First-principles data

Crystal, Space group, Case, Functional, Remark, Result, measured
SnBr₂, C2/m, -, LDA, without LO-TO splitting, highest zone-center phonon frequency 160 cm-1, -
ZrTe, P-6m2, -, LDA, -, density of states within about 0.2 eV of the Fermi level 0.143 states/eV per atom, -
ZnTe, P6422, +4.5% shear strain between [0001] and [1-100], PET-OMAD-S (machine-learned potential), -, energy relative to the unstrained cell 4.802 meV/atom; shear stress 1.339 GPa, -
Ru₃CuNi₂Pt₂, Fmmm, -1% biaxial strain parallel to (001), HSE06, -, volume 12.8 Å³/atom, -
Cr3Si-type PtNb₃, -, -, MS1, -, volume 17.0 Å³/atom, volume 17.16 Å³/atom (diffraction)
NbLa₂AsO₈, I-4m2, -, r²SCAN, -, highest zone-centre vibration of the computed cell 883.3 cm⁻¹; energy of mixing from LaNbO4 and LaAsO4 in the I41/amd structure 0.732 meV/atom, -
Al₆TeO₁₂, R-3, -, HSE06, -, calculated smallest direct gap 5.689 eV; hole mass (harmonic mean over directions) 1.146 m_e; shear modulus (Hill average) 123.9 GPa; Young's modulus (Hill average) 316.7 GPa; elastic constant C11 406.7 GPa; elastic constant C12 142.3 GPa, -
Ti₃C₂As, P6₃/mmc, -, PBEsol, -, phonon-limited resistivity at 300 K 38.6 μΩ cm, -
LaSe₂, Immm, +2.25% biaxial strain parallel to (010), PBEsol, doubtful, mean electronic relative permittivity 7.647; long-wavelength refractive index (mean over directions) 2.765, -
PdTi₂ScN, I4/mcm, -, LDA, -, density of states within about 0.2 eV of the Fermi level 0.573 states/eV per atom, -
VMoIrRh, Pmmm, -, PET-OMat-S (machine-learned potential), -, volume 14.3 Å³/atom, -
Pt₄BaO₈, R-3m, -, r²SCAN, -, formation energy -0.83 eV/atom, -